B4 MgS
functional: DFT-PBEsol
cell volume per atom: 23 Å^3/atom
measured: MgS (Fm-3m): volume = 17.61 Å³/atom (diffraction)

Zn$_3$MgSe$_2$Te$_2$ (P3m1, no. 156), ε$_{biax}$ = +0.8% in the (0001) plane
functional: DFT-PBEsol
hole conductivity effective mass (directional harmonic mean): 0.304 m_e
strain energy per atom: 0.916 meV per atom
average in-plane stress (σ$_{xx}$ + σ$_{yy}$)/2 (tensile > 0): 0.777 GPa

SnHf$_5$N$_6$ (C2/m, no. 12)
functional: DFT-PBEsol
N(E) within ~0.4 eV of E$_F$: 0.284 states/eV per atom

SnGeSi$_4$N$_8$ (Pm, no. 6), ε$_{biax}$ = -3% in the (001) plane
functional: PET-OMat-S (machine-learned potential)
cell volume per atom: 11 Å^3/atom

NbO (Pm-3m), +2% biaxial strain in the (001) plane, other dimensions held
functional: DFT-PBEsol
N(E) within ~0.2 eV of E$_F$: 0.394 states/eV per atom
strain energy per atom: 19.40 meV per atom
average in-plane stress (σ$_{xx}$ + σ$_{yy}$)/2 (tensile > 0): 11.98 GPa

MoW$_4$V$_3$Zr$_2$ (Cmm2, no. 35)
functional: DFT-r2SCAN
N(E) within ~0.2 eV of E$_F$: 0.940 states/eV per atom

TaNbSi2 (Immm)
functional: DFT-PBEsol
remark: without LO-TO splitting
highest-frequency Γ mode without LO–TO splitting: 402 cm^-1

WO$_2$, free-standing 2D crystal
functional: PBE0@PBE
theoretical minimum vertical band gap: 3.360 eV